Crystal; Symmetry; System; experimental value; Functional; E_vac − EF [eV]
Pt6ZrMg(112); P4/mmm, No. 123; -; -; r2SCAN; 4.95
Mn3C2(01-12); R-3c, No. 167; -; -; r2SCAN; 4.14
InCa2(112); Pnma, No. 62; -; -; r2SCAN+rVV10; 3.11
GaZr4N2(10-13); P6_3/mmc, No. 194; -; -; r2SCAN; 3.78
Sc5CuIn3; P63/mcm; (0001) surface; -; r2SCAN+rVV10; 3.40
Al2Pt2La(100); P4/nmm, No. 129; -; -; PBEsol; 3.93
Y5Si3(11-22); P6_3/mcm, No. 193; -; Y5Si3 (P63/mcm): work function = 3.5 eV; r2SCAN; 3.21
YCu2P2; P-3m1; (10-12) surface; -; r2SCAN; 4.68
Rh2Mo(013); Pnma, No. 62; -; -; r2SCAN; 4.55
SnPd5P(111); P4/mmm, No. 123; -; -; r2SCAN; 4.72
Ni3La3Si7(110); Amm2, No. 38; treated as non-magnetic; -; r2SCAN; 3.70
Pd5PbSe2; I4/mmm; (001) surface; -; r2SCAN; 4.94
Sn3InNb12(114); Pmmm, No. 47; -; -; PBEsol; 4.05
AlCuFe(102); P4/nmm, No. 129; -; -; r2SCAN; 4.39
V3GeN; Cmcm; (130) surface; -; r2SCAN; 4.21
Sn4Y5(001); Pnma, No. 62; -; -; r2SCAN; 3.80
Zr2Y3N4(0001); P-3m1, No. 164; -; -; r2SCAN; 3.54
Ti3O(11-22); P-31c, No. 163; -; -; r2SCAN; 3.78
VMnGa5; Cmmm; (010) surface; -; r2SCAN; 4.57
CoNdAsH(201); P4/nmm, No. 129; -; -; r2SCAN; 3.75
CuCoZr4(211); P4/mcc, No. 124; -; -; r2SCAN; 3.89
NiTh2P2(10-14); P6_3/mmc, No. 194; treated as non-magnetic; -; r2SCAN; 3.08
ZrMoMn; Imma; (031) surface; -; r2SCAN; 3.83
Nb21S8(100); I4/m, No. 87; -; -; r2SCAN+rVV10; 3.90
Fe2LuSi2(116); I4/mmm, No. 139; -; -; r2SCAN; 4.18
Heusler AlTiCu2(331); -; -; -; r2SCAN; 4.09
La2IrCu3; R-3m; (02-21) surface; -; r2SCAN; 2.77
YRa5O6(021); C2/m, No. 12; -; -; r2SCAN; 2.39
Y2GaGe2; Immm; (011) surface; -; r2SCAN; 3.87
IrBaAs(201); P2_13, No. 198; -; -; r2SCAN+rVV10; 3.02
C40 VSi2; P6422; (0001) surface; VSi2 (P6222): work function = 3.2 eV (298 K); r2SCAN; 4.05
Tb11Ni4In9; Cmmm; (120) surface, no spin; -; r2SCAN; 3.59